Calculated properties

Q: What does r2SCAN give for MgSb2O6 (C2/m)?
A: The net magnetic moment μ is 0.00 μB per atom.

Q: What does r2SCAN give for CrVO4-type iron vanadate?
A: The atomic volume is 11.8 Å³/atom.
Experimentally, it has a volume of 11.86 Å³/atom (diffraction).

Task: estimate the r2SCAN result for Heusler Co2FeSn (Fm-3m).
Answer: bulk modulus B$_0$ 182 GPa

Q: What does r2SCAN give for ScV$_2$Ga$_4$ (112) (I4/mmm)?
A: The workfunction is 4.25 eV.

Q: What does HSE06 give for Sr$_3$AlSb$_3$ (Cmce)?
A: The calculated smallest valence-to-conduction band separation at the same k-point is 1.05 eV and the calculated E$_{gap}$ with SO coupling is 0.86 eV.
As measured, it has a band gap of 0.7 eV.

Task: estimate the r2SCAN result for GaTi4N3 (P63/mmc).
Answer: bulk modulus B$_0$ 217 GPa

Q: What does r2SCAN give for Sr4Zn3Ga (Pmm2)?
A: The volume expansion upon H insertion is 0.3 %, the avg. E$_{bind}$ per interstitial H atom is 0.60 eV, the incorporated H content x (atoms/f.u.) is 2, the energy above the convex hull of competing phases when fully loaded with hydrogen is 83 meV per atom and the average volume change per H atom added is 0.43 Å3.

Task: estimate the r2SCAN result for Al$_6$Ge$_5$ (R$\bar{3}$c).
Answer: volumetric mass density 3.95 g/cm^3, formation energy with respect to competing phases 45 meV per atom and atomisation energy per atom 3.68 eV per atom

Q: What does r2SCAN give for TmNiGa (Pnma) (remark: 4f levels left out)?
A: The calculated bandgap is 0.00 eV.

Q: What does r2SCAN give for Th$_2$TiAl$_3$ (10$\bar{1}$1) (R$\bar{3}$m)?
A: The γ$_{surf}$ is 1.48 J m-2.

Q: What does PBEsol give for TbZn (Pm-3m)?
A: The volumetric mass density is 8.57 g/cm^3, the formation energy with respect to competing phases is -18 meV per atom and the density of states at the Fermi level is 1.29 per eV per atom.

Q: What does HSE06 give for Ca$_2$BiMnO$_6$ (P$\bar{1}$)?
A: The formation energy is -2.02 eV per atom.

Task: estimate the r2SCAN result for Sc$_2$Ti$_2$O$_7$ (211) (Fd$\bar{3}$m) (remark: perhaps lowered by a distortion).
Answer: γ$_{surf}$ 1.12 J m-2

Q: What does r²SCAN+U give for LiMn$_2$(PO$_4$)$_2$·2H$_2$O (P1)?
A: The bulk modulus B$_0$ is 65 GPa.

Q: What does a test of r²SCAN+U's magnetic order (no splitting calculated) give for Cu$_3$VO$_6$ (Cmc2$_1$) (remark: not an altermagnet)?
A: The average altermagnetic spin splitting (HSE06) is 0.000 eV.

Task: estimate the r²SCAN+rVV10 result for CoC$_5$H$_5$O$_4$NS·3H$_2$O (001) (P2$_1$).
Answer: γ$_{surf}$ 0.32 J m-2

Task: estimate the HSE06 result for chalcopyrite BeSnAs$_2$.
Answer: calculated bandgap 1.34 eV

Q: What does r2SCAN give for HfTa$_3$Ga$_2$ (101) (Fmm2)?
A: The γ$_{surf}$ is 2.42 J m-2.

Task: estimate the r2SCAN result for monoclinic gallium(III) sulfide (201).
Answer: γ$_{surf}$ 0.43 J m-2

Task: estimate the HSE06 result for Mn$_2$FeTaO$_6$ (R3).
Answer: max. atomic moment 4.17 Bohr magnetons, saturation magnetization 0.52 T and energetic preference for ferromagnetism over the lowest-lying alternative ordering -108 meV per magnetic atom

Task: estimate the AFQMC on the volume (with the RPA's size correction and r²SCAN+rVV10's curve) result for BaCa$_2$Sb$_2$ (P$\bar{3}$m1).
Answer: auxiliary-field QMC bulk modulus B 36.8 GPa and V$_{AFQMC}$ 38.39 Å³/atom

Q: What does r2SCAN give for ZrSnO$_4$ (310) (Cmmm)?
A: The γ$_{surf}$ is 1.46 J m-2.

Task: estimate the r²SCAN+DMFT at 600 K with J = 0.9 eV and a fixed double counting, paramagnetic result for Mn$_2$VGe (Fm$\bar{3}$m) (j: 0.9, double counting: fixed, bands: r2scan, kelvin: 600).
Answer: paramagnetic DMFT band gap 0.0 eV, largest persistent on-site moment along one axis in the paramagnetic DMFT solution 1.11 Bohr magnetons and largest equal-time local moment ⟨m_z²⟩^(1/2) from dynamical mean-field theory (DMFT) 2.39 Bohr magnetons

Q: What does r2SCAN give for Mo$_2$MnB$_2$ (310) (P4/mbm)?
A: The workfunction is 4.29 eV.

Task: estimate the r2SCAN result for marcasite-type osmium diphosphide (110) (Pnnm).
Answer: γ$_{surf}$ 2.12 J m-2

Task: estimate the HSE06 result for InAlO$_3$ (R3c).
Answer: calculated bandgap 4.12 eV

Q: What does r2SCAN give for Sr2EuSbO6 (P21/c)?
A: The net magnetic moment μ is 0.60 μB per atom.

Q: What does r²SCAN+rVV10 give for Zn$_2$VO$_4$ (Imma)?
A: The atomic volume is 10.4 Å³/atom.

Task: estimate the r2SCAN result for Na$_3$(BH$_4$)$_2$ (R$\bar{3}$m).
Answer: shear modulus G 7 GPa and elastic modulus (E) 18 GPa

Q: What does r2SCAN give for TaBeGa (C2/m)?
A: The net magnetic moment μ is 0.00 μB per atom.

Q: What does r2SCAN give for Ti$_2$ZnGe$_3$ (Amm2)?
A: The net magnetic moment μ is 0.00 μB per atom.

Task: estimate the PBEsol result for LaScGe (I4/mmm).
Answer: formation energy -0.74 eV per atom